First-principles data

cubic Li (space group Im-3m, cubic), at 3 GPa | DFT-r2SCAN | mean atomic volume: 17.8 Å^3/atom; vs measured: Li (Im-3m) at ambient pressure: volume 21.63 Å³/atom (293 K, diffraction)
rock-salt PbTe (space group Fm-3m, cubic) | revPBE | mean atomic volume: 36.5 Å^3/atom; vs measured: volume 33.36 Å³/atom (120 K, diffraction)